Computed values

GaZn3Y4 (space group R-3m) (pressure: 3 GPa) was studied in SevenNet-0 (machine-learned potential), where its V/N equals 22 A^3/atom.
PtNO2F6 (space group Cmmm) was studied in r²SCAN+D3(BJ), where its V/N equals 12 A^3/atom.
Within r²SCAN+rVV10, Ru4W4Ta (space group I4/mmm) is found to have a V/N of 15 A^3/atom.
ScPb2NbO6 (space group Amm2) was studied in DFT-PBEsol, where its V/N equals 14 A^3/atom.
Within DFT-HSE06, CoPtO2 delafossite (under uniaxial strain of -2% in the [1-100] direction) is found to have a V/N of 10 A^3/atom.
Within DFT (LDA), Ba4As2O (space group I4mm) is found to have a V/N of 31 A^3/atom.
MnNaCs2H6 (space group P-3m1) (-1.5% biaxial strain parallel to (0001)) was studied in MACE-MPA-0 (machine-learned potential), where its V/N equals 18 A^3/atom.
Within DFT-HSE06, Ta3Ru4Zn (space group R-3m) is found to have a V/N of 15 A^3/atom.
TaNb2W4Cr (space group R-3m) was studied in GAM, where its V/N equals 16 A^3/atom.
As3N5 (space group C2/c) (at 5 GPa) was studied in DFT-HSE06, where its V/N equals 14 A^3/atom.
GaHgBr4 (space group P-1) was studied in r²SCAN+D3(BJ), where its V/N equals 31 A^3/atom.
Within HISS, CuPt8 (space group I4/mmm) is found to have a V/N of 15 A^3/atom.
Within DFT-PBEsol, W3Al (space group P4/mmm) is found to have a V/N of 15 A^3/atom.
Within PET-MAD-S 1.6+D3(BJ) (machine-learned potential), C12H10Cl2HgN2O4 (space group P-1) (pressure: 2 GPa) is found to have a V/N of 10 A^3/atom. As measured, C12H10Cl2HgN2O4 (P-1) at ambient pressure has a volume of 11.63 Å³/atom (298 K, diffraction).
Pt4Cd2InGa (space group P4/mmm) was studied in DFT-r2SCAN, where its V/N equals 17 A^3/atom.
Within DFT-HSE06, ZnHg2Cd2Se3S2 (space group Cm) (+2% biaxial strain parallel to (100)) is found to have a V/N of 27 A^3/atom.
Within DFT-PBEsol, ZnIrMg2O6 (space group R3) is found to have a V/N of 10 A^3/atom.
Ba2CdSe2F2 (space group P-4m2) was studied in WC, where its V/N equals 24 A^3/atom.
Within rSCAN, NaCl-type InSb (pressure: 1 GPa) is found to have a V/N of 28 A^3/atom. In experiments on InSb (F-43m) at ambient pressure, the volume is 34.12 Å³/atom (diffraction).
Pb6S2SeTe3 (space group Pmmm) (+0.75% biaxial strain parallel to (001)) was studied in DFT-r2SCAN, where its V/N equals 32 A^3/atom.
BeMnSe2 (space group I-42d) was studied in BEEF-vdW (remark: not the ground state), where its V/N equals 22 A^3/atom.
AuNiAg2 (space group P4/mmm) (pressure: 1.5 GPa) was studied in TPSS, where its V/N equals 15 A^3/atom.
Within DFT-PBEsol, Al2Ga2B3N7 (space group Imm2) is found to have a V/N of 9 A^3/atom.
Within DFT-HSE06, Ru7Co (space group Fm-3m) (-1.6% biaxial strain in the (001) plane) is found to have a V/N of 13 A^3/atom.